First-principles data

DFT-PBEsol gives SnGeS4 in Cmmm (remark: doubtful: it includes the strain energy of another functional's geometry) an enthalpy of formation of -0.2 eV/atom. Stillinger-Weber (force field) predicts that CdZnS2 in P3m1 has a volume per atom of 22 Å³/atom. DFT-PBE gives wurtzite MgTe in P63mc (-1% biaxial strain in the (0001) plane) a volume per atom of 34 Å³/atom. In experiments on unstrained MgTe (P63mc), the volume is 33.00 Å³/atom (diffraction). PET-OMat-S+D3(BJ) (machine-learned potential) predicts that LiAuS in Fddd has a volume per atom of 18 Å³/atom. Experiment gives LiAuS (Fddd) a volume of 18.69 Å³/atom (153 K, diffraction). r²SCAN+rVV10 predicts that LiTaO3 in Cmcm has a theoretical VBM–CBM gap of 4.2 eV. As measured, LiTaO3 (R3c) has a band gap of 4.6 eV. PET-OMat-S+D3(BJ) (machine-learned potential) gives TaCl2I2 in Immm an enthalpy of formation of -1.2 eV/atom. WC predicts that TiCuAl2 in Cmmm (at the lattice parameters of TiTaAl2) has a total magnetic moment per atom of 0.0 μB/atom. DFT-PBEsol gives Sn3Se2Te in P-3m1 (-1.5% (0001) biaxial strain) an out-of-plane strain normal to (0001) of 1.662 %. DFT-PBE gives BaSrReSnO6 in P3m1 (remark: without LO-TO splitting) a highest phonon wavenumber at q = 0 (without LO–TO splitting) of 770 cm⁻¹. MACE-MPA-0 (machine-learned potential) gives CsTiOSe in Pmm2 an incompressibility of 33 GPa. DFT-PBEsol predicts that Ni has a crystallographic density Dx of 9.359 g/cc, an average nearest-neighbor distance ⟨dNN⟩ of 2.451 Å, a lattice constant a of 3.467 Å and an average nearest-neighbor distance at the 12-coordinate Ni site of 2.451 Å. Experimentally, it has a density of 8.9 g/cm³ (cubic, 293 K) and a = 3.52 Å. DFT (LDA) predicts that CaFCl in P4/nmm (remark: without LO-TO splitting) has a highest phonon wavenumber at q = 0 (without LO–TO splitting) of 357 cm⁻¹. PET-OMat-S (machine-learned potential) gives Hg3Sb in Pm-3m (remark: without LO-TO splitting) a highest phonon wavenumber at q = 0 (without LO–TO splitting) of 75 cm⁻¹. DFT-HSE06 predicts that a nanosheet of TiSn2S3Se3 (ε = +1% along the shortest lattice translation, zero transverse strain) (remark: doubtful) has an electron affinity χ of 5.8 eV. DFT-PBEsol predicts that Fe3NiN in Pm-3m (at the lattice parameters of Fe3PdN) has an elastic stiffness coefficient c44 of 62.80 GPa, a maximum local spin moment of 2.427 μ_B, a Poisson's ratio from the Hill-averaged bulk and shear moduli of 0.291, a polycrystalline longitudinal sound velocity of 6.027 km/s, a shear sound speed (polycrystalline) of 3.270 km/s and a Debye temperature (elastic) of 488.9 K. DFT (LDA) predicts that Ga5Al3N3As5 in P3m1 has a crystallographic density Dx of 4.999 g/cc, an average nearest-neighbor distance ⟨dNN⟩ of 2.149 Å, a lattice constant a of 3.667 Å, a lattice parameter c of 24.13 Å and an average nearest-neighbor distance at the 4-coordinate N site of 2.096 Å.